Within SevenNet-0 (machine-learned potential), CuPt12Mn3 (space group P4/mmm, #123) is found to have a volume of 15 Å³ per atom.
Within r2SCAN+rVV10, GeAs4S7 (space group P-3m1, #164) is found to have a calculated smallest direct gap of 0.733 eV.
Within GGA-PBEsol, Al8Au (space group I4/mmm, #139) is found to have a density of states within about 0.2 eV of the Fermi level of 0.335 states/eV per atom.
C4H5BrN2O (space group P-1, #2) (at 4 GPa) was studied in HSE06+BSE, where its binding energy of the lowest direct exciton equals 0.830 eV and its refractive index at 589 nm with excitons equals 1.991.
Within rev-vdW-DF2, PbCaCl4 (space group C2/m, #12) is found to have a mean electron mass of 0.93 electron masses.
Within AM05, CoAg3Au3In5 (space group P3m1) (remark: doubtful: it includes the strain energy of another functional's geometry) is found to have an energy of formation of 0.1 eV per atom.
SnAl2MgO6 (space group P-3m1, #164) was studied in r2SCAN+D3(BJ), where its median energy of the optical transitions equals 10.77 eV.
Within HSE06 hybrid DFT, InFe2Ti (space group P4/mmm, #123) (AFM ↑↓↑↓) is found to have a density of states within about 0.4 eV of the Fermi level of 0.506 states/eV per atom and a largest spin moment on one atom of 2.711 μB.
Within r2SCAN+rVV10, Sn2TaS4Se2 (space group C2/m, #12) is found to have a density of states within about 0.2 eV of the Fermi level of 0.196 states/eV per atom.
Within DFT-LDA, WNb2Si3C6 (space group P3m1, #156) is found to have a density of states within about 0.4 eV of the Fermi level of 0.295 states/eV per atom.
Within PBEsol+DMFT, Pd3Pt12Co (space group P4/mmm, #123) is found to have a largest lasting moment of a d shell in the paramagnet of 1.816 μB and a largest instantaneous moment of a d shell of 2.019 μB.
In experiments on C28H12F4N4O2S2 (P-1), a = 7.971, b = 11.72, c = 7.066 Å (single crystal, 298 K, single-crystal X-ray diffraction, on the paper's own axes). C28H12F4N4O2S2 (space group P-1, #2) (at 4 GPa) was studied in r2SCAN+D3(BJ), where its lattice constant a equals 6.367 Å, its lattice constant b equals 7.481 Å, its lattice constant c equals 11.19 Å, its density equals 1.978 g/cm³, its mean distance to the nearest neighbour equals 1.234 Å and its shortest distance from N to its first shell of neighbours equals 1.156 Å.
FeCo3 (space group P4/mmm) was studied in PBEsol+SOC, where its density of states within about 0.2 eV of the Fermi level equals 1.079 states/eV per atom, its largest spin moment on one atom equals 2.644 μB and its largest orbital moment on one atom, in size equals 0.077 μB.
Within r2SCAN meta-GGA, Mo2Ti2Nb3 (space group R-3m, #166) is found to have a density of 7.961 g/cm³, a mean distance to the nearest neighbour of 2.656 Å, a lattice constant a of 4.607 Å, a lattice constant c of 19.29 Å and a mean distance from the Ti site to its 14 nearest neighbours of 2.986 Å.
Within GGA-PBEsol, MgCr4 (space group I4/m, #87) is found to have an energy of formation of 0.3 eV per atom.
Within MACE-MPA-0+D3(BJ) (machine-learned potential), KSeO4 (space group P-1) is found to have a bulk modulus of 22 GPa.
ordered Cs3Ta0.5Nb0.5Po4 (space group P-43m, #215) was studied in r2SCAN meta-GGA, where its energy of formation equals -0.8 eV per atom.
InCr (space group Fd-3m, #227) was studied in WC, where its energy of formation equals 0.5 eV per atom.
iron(IV) fluoride (space group I-42m, #121) was studied in r2SCAN+D3(BJ), where its net moment equals 0.8 μB per atom.
CrC (space group Fm-3m) (-2% biaxial strain in the (001) plane) was studied in WC (remark: doubtful), where its net moment equals 0.0 μB per atom.
Within GGA-PBEsol, HfTi3CN3 (space group P4/mmm, #123) (uniaxial strain ∥ [110]: +1.5%) is found to have a density of states within about 0.2 eV of the Fermi level of 0.378 states/eV per atom, an energy relative to the unstrained cell of 3.317 meV/atom and a uniaxial stress, positive in tension of 6.773 GPa.
Within DFT-LDA, In5Pd (space group P4/mmm, #123) (uniaxial strain ∥ [110]: -0.75%) is found to have a density of states within about 0.2 eV of the Fermi level of 0.369 states/eV per atom, an energy relative to the unstrained cell of 0.160 meV/atom and a uniaxial stress, positive in tension of -0.357 GPa.
C2H5N7O4 (space group P21/c) (at 1 GPa) was studied in r2SCAN+D3(BJ), where its lowest optical phonon at the zone centre (negative if imaginary) equals 49.05 cm⁻¹.
Within HSE12s, TaNbS4 (space group P-3m1) (+1% biaxial strain in the (0001) plane) is found to have a density of states within about 0.4 eV of the Fermi level of 0.602 states/eV per atom.
Within GGA-PBEsol, Ru4AgRh3Co6 (space group Pm) is found to have a mean distance from the Ag site to its 12 nearest neighbours of 2.680 Å.
CaGe4O9 (space group C2) was studied in evGW0@r2SCAN, where its calculated smallest direct gap equals 6.046 eV.
Within r2SCAN meta-GGA, Al3Ni4La2Si (space group P-4m2, #115) is found to have a density of 5.995 g/cm³, a mean distance to the nearest neighbour of 2.566 Å, a lattice constant a of 4.212 Å, a lattice constant c of 9.703 Å and a mean distance from the Ni site to its first shell of neighbours of 2.419 Å.
Within HSE06 hybrid DFT, PdCr2Se6 (space group P-31m, #162) (at 2 GPa) is found to have a net moment of 0.6 μB per atom.
Within HSE06 hybrid DFT, AlLaP2O6 (space group R-3m, #166) (at 10 GPa) (remark: doubtful) is found to have a hole mass (harmonic mean over directions) of 1.636 m_e.
Y4P3Bi (space group Cmmm, #65) was studied in GGA-PBEsol, where its density of states within about 0.2 eV of the Fermi level equals 0.136 states/eV per atom.
V2CrBaAgNaO8 (space group P3m1, #156) was studied in rMS-RPBEl, where its net moment equals 0.3 μB per atom.
Within PET-OMat-S (machine-learned potential), NiMg3O4 (space group Cmmm, #65) is found to have an elastic Debye temperature of 785.3 K.